First-principles data

Q: What does PBEsol give for ordered Sn0.5Si0.5O2 (space group Cmmm)?
A: The volume is 10 Å³/atom.

Q: What does r²SCAN give for La2Co3AuSi4 (space group P-4m2) (remark: doubtful)?
A: The volume is 17 Å³/atom.

Experimentally, CsCl (Pm-3m) has a volume of 34.84 Å³/atom (diffraction).
Q: What does PBE+D3(BJ) give for alpha-cesium chloride (space group Pm-3m)?
A: The volume is 35 Å³/atom.

Task: estimate the PET-OMAD-S (machine-learned potential) result for TiSiC2 (space group P3m1).
Answer: volume 12 Å³/atom

Task: estimate the AM05 result for Cr2MoO9 (space group P-3m1).
Answer: volume 12 Å³/atom

In the lab, Ta (P-421m) shows a volume of 18.34 Å³/atom (diffraction).
Task: estimate the revTPSS result for hexagonal close-packed tantalum metal.
Answer: volume 18 Å³/atom

Task: estimate the PET-OMAD-S (machine-learned potential) result for Bi2TiAlO6 (space group P4/mmm) (under 3 GPa).
Answer: volume 11 Å³/atom

Experimentally, unstrained CdS (F-43m) has a volume of 24.81 Å³/atom (diffraction).
Task: estimate the PBE result for zinc-blende cadmium(II) sulfide (space group F-43m) (uniaxial strain ∥ [111]: -1%).
Answer: volume 26 Å³/atom

Q: What does PBE give for Bi2S2Te (space group I4/mmm) (under 2 GPa)?
A: The volume is 28 Å³/atom.

Experimentally, Cu2NiSn (Fm-3m) has a volume of 13.26 Å³/atom (diffraction).
Task: estimate the PBEsol result for Cu2NiSn (space group Pmmn).
Answer: volume 13 Å³/atom

Experimentally, unstrained Ti (P63/mmc) has a volume of 17.66 Å³/atom (diffraction).
Q: What does GFN1-xTB (tight binding) give for hcp titanium ((0001) biaxial strain, ε = +0.5%)?
A: The volume is 18 Å³/atom.

Task: estimate the GFN1-xTB (tight binding) result for In4NPAs2 (space group Pm) (uniaxial strain ∥ [010]: -2.4%).
Answer: volume 24 Å³/atom

Q: What does PBE give for PbBi (space group P4/mmm) ((110) biaxial strain, ε = -1%)?
A: The volume is 32 Å³/atom.

Measurements on YN (Fm-3m) find a volume of 14.50 Å³/atom (diffraction).
Q: What does PBEsol give for B1 yttrium mononitride?
A: The volume is 14 Å³/atom.

Q: What does PBE give for Mg2CdZnS4 (space group I-42m) (+2.4% biaxial strain in the (001) plane)?
A: The volume is 23 Å³/atom.

Task: estimate the LDA+U result for Ba2PbTi3O9 (space group Cmm2) (remark: doubtful: this method may have relaxed the cell to another structure than the given one).
Answer: volume 12 Å³/atom

Task: estimate the LDA result for ordered Si0.5Ge0.5 (space group Pmna).
Answer: volume 21 Å³/atom

Task: estimate the PBE result for Rb2TeCl3Br3 (space group R3m).
Answer: volume 35 Å³/atom

As measured, CoFe (Pm-3m) has a volume of 11.66 Å³/atom (diffraction).
Task: estimate the PBE result for B2 CoFe (space group Pm-3m).
Answer: volume 11 Å³/atom

Task: estimate the PBE result for Ga2BAs3 (space group P3m1).
Answer: volume 20 Å³/atom

Q: What does bond-order (force field) give for ordered CdSe0.75Te0.25 (space group P3m1) ((0001) biaxial strain, ε = +2.4%)?
A: The volume is 30 Å³/atom.

Task: estimate the LDA result for InAgCu2 (space group P-3m1).
Answer: volume 15 Å³/atom

Q: What does PBE+D3(BJ) give for AuAlF4 (space group Cmmm)?
A: The volume is 14 Å³/atom.

Task: estimate the GFN1-xTB (tight binding) result for SiC3 (space group Imm2).
Answer: volume 8 Å³/atom

As measured, unstrained BN (F-43m) has a volume of 5.91 Å³/atom (diffraction).
Task: estimate the LDA result for boron nitride (BN) (space group P-6m2) ((0001) biaxial strain, ε = -1.5%).
Answer: volume 8 Å³/atom

Q: What does PBEsol give for Cu2AuAl (space group Fm-3m) (at 5 GPa)?
A: The volume is 13 Å³/atom.

Task: estimate the rVV10 result for MgGe2HfO5 (space group P3m1).
Answer: volume 15 Å³/atom

Q: What does PBEsol give for IrPdSi2 (space group Pmn21)?
A: The volume is 14 Å³/atom.

Q: What does PBE give for ZrTaAl2 (space group P4/mmm)?
A: The volume is 18 Å³/atom.

As measured, BiSeI (Pnma) has a volume of 32.34 Å³/atom (293 K, diffraction).
Task: estimate the PBE+D3(BJ) result for bismuth selenoiodide (BiSeI) (space group Pnma).
Answer: volume 32 Å³/atom

Q: What does LDA give for LaPbAlZrO6 (space group F-43m)?
A: The volume is 12 Å³/atom.

Q: What does rev-vdW-DF2 give for CdI2-type platinum(IV) oxide?
A: The volume is 12 Å³/atom.